Calculated properties

- hexagonal LiTc$_{6}$Ir in P$\bar{6}$m2, no. 187: r²SCAN net magnetic moment μ 0.0 μB per atom
- V2Mo2O11 in Imm2: r2SCAN+rVV10 formation energy from the elements -2.2 eV per atom
- cubic LiY$_{3}$O$_{3}$N in Pm$\bar{3}$m, no. 221: r²SCAN compression modulus 157 GPa
- calcite-type AlBO3 in R-3c: G0W0 from r2SCAN calculated difference between the direct and fundamental band gaps (G0W0+SOC) 0.13 eV
- tetragonal ordered Ga$_{0.75}$Al$_{0.25}$P in I$\bar{4}$2m, no. 121: HSE calculated energy band gap 2.3 eV
- tetragonal LaNiPO in P4/nmm, no. 129, spin-orbit: if heavy: r²SCAN phonon-limited electrical resistivity at 300 K in the lowest-resistivity direction 39.56 micro-ohm cm, electrical resistivity anisotropy ratio (max/min) 165.12, r2SCAN Ziman electron-phonon resistivity at 77 K, SOC-corrected where applicable 12.16 micro-ohm cm, d ln ρ$_{e}$-ph/dT at T = 300 K (r2SCAN, SOC-corrected where applicable) 0.351 % per K, electron transport relaxation time τ$_{tr}$ at 300 K (Drude model, r2SCAN, incl. any SOC correction) 5.2 fs, ħω_p (r2SCAN, incl. any SOC correction) 4.00 eV
- hexagonal Rh$_{3}$Sn$_{2}$Bi in P$\bar{6}$2m, no. 189: phonons alone in PBEsol, at 300 K, with spin-orbit coupling ρ$_{ph}$(300 K) with SOC 18.61 micro-ohm cm, electron MFP at 300 K, SOC included 11.7 nm
- orthorhombic Zr$_{3}$BN in Cmcm, no. 63: r²SCAN relative width of the superconducting gap distribution on the Fermi surface in r2SCAN, with any spin-orbit coupling correction 68 %, intrinsic London penetration depth from r²SCAN, with any correction for spin-orbit coupling 77 nm, clean-limit coherence length (r2SCAN, with any SOC correction) 174 nm, electron–phonon coupling constant times mean square phonon energy (r2SCAN, including any spin–orbit correction) 484 meV², Allen-Dynes logarithmic average frequency ω$_{ln}$ (r2SCAN, any SOC correction included) 23.7 meV
- monoclinic CoAl(BO$_{3}$)$_{2}$(21$\bar{1}$) in P2$_{1}$/c, no. 14, spin-paired calculation: r²SCAN ionization potential (IP) 7.0 eV
- cubic V$_{3}$Co$_{20}$B$_{6}$ in Fm$\bar{3}$m, no. 225: r²SCAN net magnetic moment μ 0.7 μB per atom
- trigonal Ag$_{2}$MgTe$_{2}$ in P$\bar{3}$m1, no. 164: r2SCAN+rVV10 density 6.63 g cm⁻³, cohesive energy (E$_{coh}$) 3.05 eV per atom
- monoclinic Cu$_{32}$OTe$_{24}$ in Cm, no. 8: r²SCAN V/N 20 Å3/atom
- cubic CrCo$_{20}$Sn$_{2}$B$_{6}$ in Fm$\bar{3}$m, no. 225: r²SCAN net magnetic moment μ 0.7 μB per atom
- cubic V$_{2}$TcFe in Fm$\bar{3}$m, no. 225: r2SCAN, from the Fermi surface direction-averaged plasma frequency 5.19 eV
- CsNaCaI3Br in Cmc21: r²SCAN compression modulus 11 GPa
- cubic Ba$_{2}$PtTe in Fm$\bar{3}$m, no. 225, temperature: 600, bands: hse06, carriers: electrons, doping: 19: phonons at Γ and the response to a field (r2SCAN+rVV10) static permittivity entered in the AMSET transport calculation 50.3, effective PO phonon energy ħω_PO 10 meV
- tetragonal ZrTe in P4/nmm, no. 129: r2SCAN+D4 rigidity modulus 35 GPa, E 86 GPa
- hexagonal Tc$_{3}$N(0001) in P$\bar{6}$m2, no. 187: r²SCAN work function 5.6 eV
- 3R-AgInO$_{2}$: r²SCAN net magnetic moment μ 0.0 μB per atom
- monoclinic YCu$_{2}$O$_{4}$ in C2/c, no. 15: r2SCAN+U density 6.11 g cm⁻³, decomposition energy (negative if stable) -43 meV atom⁻¹
- tetragonal SrAc$_{2}$O$_{4}$(001) in I$\bar{4}$2d, no. 122: r²SCAN surface energy γ 1.0 J/m2
- Li2CrF4 in C2/m: r2SCAN+U V/N 11 Å3/atom
- orthorhombic HfSnO$_{4}$ in P2$_{1}$2$_{1}$2, no. 18: r²SCAN density 8.29 g cm⁻³, decomposition energy (negative if stable) 37 meV atom⁻¹, cohesive energy (E$_{coh}$) 6.30 eV per atom
- hexagonal DySc$_{2}$Ta$_{3}$N$_{6}$ in P6$_{3}$/mcm, no. 193: r²SCAN compression modulus 282 GPa
- tetragonal LuNi$_{2}$B$_{2}$C in I4/mmm, no. 139: linear response in r2SCAN electron-phonon coupling constant λ 1.15 [experimental value: electron–phonon coupling constant = 1.14 (single crystal, by McMillan's formula, from Tc and the Debye temperature)]
- tetragonal Ag$_{2}$MgSiSe$_{4}$ in I$\bar{4}$, no. 82: r²SCAN V/N 25 Å3/atom
- cubic Ni$_{2}$GeO$_{4}$ in Fd$\bar{3}$m, no. 227: r2SCAN+U net magnetic moment μ 0.0 μB per atom
- orthorhombic Cu(BF$_{4}$)F in P2$_{1}$2$_{1}$2$_{1}$, no. 19: r2SCAN+U+rVV10 density 3.65 g cm⁻³
- rhombohedral MgMnO$_{2}$ in R$\bar{3}$m, no. 166: a learned potential, quasi-harmonic to first order, on a structure that the potential relaxed and DFT didn't thermal expansion coefficient along the c axis at 300 K from a machine-learned potential 11.1 ×10⁻⁶ K⁻¹
- Cs2PbSi in I41/a: r²SCAN calculated energy band gap 1.0 eV
- alpha-Dy$_{2}$S$_{3}$: r²SCAN (remark: 4f moments left out) net magnetic moment μ 0.0 μB per atom
- orthorhombic GeIrSe in Pca2$_{1}$, no. 29: r2SCAN+rVV10 net magnetic moment μ 0.0 μB per atom